Relaxed structures from a DFT study of Zr on Zn's site in ZnTe (F-43m)

They can include metastable forms and reference structures, such as a clean host or a free molecule. Learned potentials proposed many of the starting structures, and made any amorphous part.

A periodic cell (Te27Zn26Zr, charge -1, net moment 1 μB), relaxed in DD-RSH-CAM:
54
Lattice="9.1221 0 -9.1221 0 9.1221 -9.1221 9.1221 9.1221 0" pbc="T T T"
Zn 12.044 12.034 -18.172
Zn 15.083 15.177 -18.036
Te 10.473 10.394 -16.909
Te 16.769 16.787 -16.764
Te 13.621 13.562 -16.679
Zn 12.108 9.217 -15.268
Zn 9.204 12.03 -15.335
Zn 9.109 6.139 -15.218
Zn 15.254 12.172 -15.158
Zn 12.199 15.207 -15.184
Te 10.71 13.553 -13.765
Te 10.668 7.625 -13.673
Te 13.698 10.637 -13.683
Te 7.608 10.675 -13.679
Te 16.755 13.707 -13.658
Te 13.694 16.747 -13.674
Zn 9.357 15.149 -12.282
Zn 6.094 6.109 -12.152
Zn 9.13 9.148 -12.17
Zn 9.108 3.037 -12.111
Zn 12.183 6.125 -12.121
Zn 3.021 9.124 -12.136
Zn 15.274 9.392 -12.08
Zn 6.117 12.222 -12.133
Zn 12.224 12.168 -12.124
Te 10.679 4.565 -10.62
Te 7.625 7.616 -10.625
Te 4.575 10.672 -10.641
Te 10.649 10.662 -10.627
Te 13.71 13.707 -10.613
Te 7.647 13.772 -10.613
Te 10.601 16.779 -10.602
Te 13.675 7.637 -10.549
Te 17 10.656 -10.371
Zn 6.135 3.034 -9.141
Zn 3.029 6.138 -9.133
Zn 9.138 6.074 -9.108
Zn 6.082 9.145 -9.117
Zn 12.162 9.178 -9.057
Zn 9.154 12.215 -9.097
Te 7.628 4.563 -7.568
Te 4.583 7.621 -7.577
Te 10.664 7.595 -7.58
Te 7.629 10.657 -7.599
Te 13.696 10.695 -7.576
Te 10.666 13.723 -7.578
Zn 6.104 0.005 -6.103
Zn 6.132 6.123 -6.055
Zn 9.187 9.171 -6.072
Zn 3.073 3.102 -6.048
Te 7.713 7.616 -4.553
Te 4.594 4.619 -4.528
Te 10.672 10.693 -4.545
Zr 7.664 7.741 -1.456

A periodic cell (Te27Zn26Zr, charge -1, net moment 3 μB), relaxed in DD-RSH-CAM:
54
Lattice="9.1221 0 -9.1221 0 9.1221 -9.1221 9.1221 9.1221 0" pbc="T T T"
Zn 12.036 12.021 -18.178
Zn 15.136 15.173 -17.992
Te 10.436 10.389 -16.943
Te 13.609 13.574 -16.699
Te 16.791 16.806 -16.727
Zn 12.074 9.205 -15.301
Zn 9.198 12.019 -15.34
Zn 9.112 6.14 -15.202
Zn 6.106 9.127 -15.212
Zn 15.25 12.184 -15.175
Zn 12.19 15.207 -15.184
Te 10.676 13.573 -13.767
Te 10.676 7.627 -13.662
Te 7.608 10.668 -13.676
Te 13.652 10.653 -13.726
Te 16.754 13.695 -13.653
Te 13.692 16.74 -13.676
Zn 6.094 6.107 -12.153
Zn 9.135 9.152 -12.165
Zn 9.381 15.167 -12.232
Zn 9.117 3.038 -12.103
Zn 12.204 6.133 -12.116
Zn 3.035 9.125 -12.137
Zn 15.244 9.443 -12.128
Zn 6.109 12.21 -12.141
Zn 12.201 12.182 -12.128
Te 10.686 4.574 -10.615
Te 7.623 7.617 -10.627
Te 13.752 7.649 -10.602
Te 4.578 10.666 -10.64
Te 10.664 10.656 -10.618
Te 7.632 13.737 -10.62
Te 13.716 13.694 -10.617
Te 10.64 16.804 -10.576
Te 16.921 10.621 -10.446
Zn 6.142 3.038 -9.129
Zn 3.046 6.138 -9.132
Zn 9.143 6.083 -9.105
Zn 6.088 9.15 -9.112
Zn 12.201 9.156 -9.077
Zn 9.155 12.219 -9.097
Te 7.634 4.572 -7.562
Te 4.591 7.623 -7.572
Te 10.669 7.61 -7.581
Te 7.637 10.654 -7.587
Te 13.705 10.691 -7.568
Te 10.665 13.737 -7.581
Zn 3.067 3.103 -6.056
Zn 6.134 6.129 -6.041
Zn 9.174 9.153 -6.043
Te 4.592 4.608 -4.533
Te 7.651 7.644 -4.497
Te 10.679 10.689 -4.537
Zr 7.673 7.654 -1.451

A periodic cell (Te27Zn26Zr, charge -1, atomic moments summing to 1.8 μB), relaxed in r2SCAN+rVV10:
54
Lattice="9.1221 0 -9.1221 0 9.1221 -9.1221 9.1221 9.1221 0" pbc="T T T"
Zn 12.069 12.067 -18.181
Zn 15.159 15.182 -18.006
Te 10.486 10.48 -16.885
Te 13.633 13.604 -16.691
Te 16.782 16.798 -16.698
Zn 12.079 9.201 -15.29
Zn 9.189 12.067 -15.3
Zn 9.112 6.121 -15.195
Zn 6.104 9.125 -15.194
Zn 15.244 12.178 -15.175
Zn 12.188 15.215 -15.185
Te 10.667 7.616 -13.67
Te 7.616 10.662 -13.671
Te 13.651 10.654 -13.721
Te 10.681 13.606 -13.739
Te 16.752 13.688 -13.657
Te 13.697 16.732 -13.671
Zn 9.143 9.149 -12.159
Zn 9.367 15.183 -12.211
Zn 9.128 3.048 -12.116
Zn 6.101 6.1 -12.148
Zn 12.195 6.12 -12.133
Zn 3.054 9.126 -12.14
Zn 15.226 9.393 -12.149
Zn 6.104 12.198 -12.146
Zn 12.199 12.179 -12.131
Te 10.678 4.575 -10.624
Te 7.623 7.616 -10.625
Te 13.713 7.632 -10.606
Te 4.578 10.663 -10.632
Te 10.665 10.652 -10.613
Te 7.628 13.703 -10.623
Te 13.712 13.689 -10.619
Te 10.67 16.801 -10.585
Te 16.868 10.656 -10.502
Zn 6.131 3.048 -9.121
Zn 3.052 6.121 -9.137
Zn 9.145 6.089 -9.104
Zn 6.09 9.149 -9.106
Zn 12.205 9.154 -9.079
Zn 9.156 12.21 -9.095
Te 7.625 4.574 -7.572
Te 4.578 7.617 -7.582
Te 10.669 7.615 -7.584
Te 7.64 10.65 -7.586
Te 13.713 10.676 -7.57
Te 10.667 13.722 -7.581
Zn 3.065 3.088 -6.061
Zn 6.117 6.12 -6.055
Zn 9.176 9.153 -6.046
Te 4.59 4.596 -4.538
Te 7.647 7.632 -4.539
Te 10.679 10.676 -4.534
Zr 7.669 7.657 -1.457
